Calculated properties

crystal & space group & case & functional & remark & result & experimental value \\
\hline
rocksalt AgCl & - & -1.5% [110] uniaxial strain & GFN1-xTB (tight binding) & - & average volume per atom 21.7 Å³/atom & unstrained AgCl (Fm-3m): volume = 21.33 Å³/atom (diffraction) \\
In2S3 & R-3 & - & DFT-LDA & - & average volume per atom 22.2 Å³/atom & In2S3 (R-3c): volume = 21.83 Å³/atom (diffraction) \\
Nb3 S5 Te1 & - & 2D sheet & DFT (PBEsol) & doubtful & E$_{vac}$ − E$_{F}$ 5.56 eV & - \\
Hg1 Se2 Zn1 & P3m1 & (10$\bar{1}$0) in-plane biaxial strain of -1.6% & TPSS & - & energy difference ΔE with respect to the unstrained lattice 4.420 meV/atom; mean in-plane stress (negative in compression) -1.226 GPa & - \\
Cd1 Mg1 S1 Se1 & R3m & - & DFT-LDA & - & lowest optical-branch frequency at the BZ center (negative for an imaginary mode) 46.01 cm⁻¹ & - \\
CuZnPCl & - & sheet & DFT (PBEsol) & doubtful & E$_{vac}$ − E$_{F}$ 5.21 eV & - \\
Mo1 O12 W3 & Cm & - & DFT (PBEsol) & - & calculated band gap E$_{g}$ 1.07 eV & - \\
Al1 In1 & Cmmm & - & DFT (r2SCAN) & - & average volume per atom 21.2 Å³/atom & - \\
Cu3TaSe3S & R3m & - & GLLB-SC & - & calculated E$_{g}$^dir 3.140 eV & - \\
rhodochrosite (manganese carbonate) & - & under biaxial strain of +2% in the (10$\bar{1}$0) plane & MACE-MPA-0 (machine-learned potential) & - & energy difference ΔE with respect to the unstrained lattice 3.947 meV/atom; mean in-plane stress (negative in compression) 2.826 GPa & - \\
Be1 Si1 Zr1 & P6$_{3}$/mmc & (11$\bar{2}$0) plane strained biaxially by -3%, remaining dimensions unchanged & DFT-LDA & - & lowest optical-branch frequency at the BZ center (negative for an imaginary mode) 203.7 cm⁻¹ & - \\
O3 Sn1 Zn1 & R$\bar{3}$ & lattice fixed to that of ZnGeO$_{3}$ & rigid-ion Morse (force field) & - & C44 120.9 GPa & - \\
Al2 Cu1 Ni1 & Imm2 & +1% [001] uniaxial strain, lateral dimensions fixed & DFT (PBEsol) & doubtful & uniaxial normal stress (compression negative) 1.949 GPa & - \\
RbN2 & I4/mmm & on the lattice of CsN2 & DFT (r2SCAN) & without LO-TO splitting & highest Γ-point phonon frequency 1974 cm⁻¹ & - \\
PbSiC2 & P-4m2 & - & DFT-LDA & without LO-TO splitting & highest Γ-point phonon frequency 699 cm⁻¹ & - \\
cubic perovskite BaTiO$_{3}$ & - & - & DFT-LDA & - & electron effective mass 0.57 m_0 & BaTiO3 (P4mm): electron mass = 6.5 m_e (n-type) \\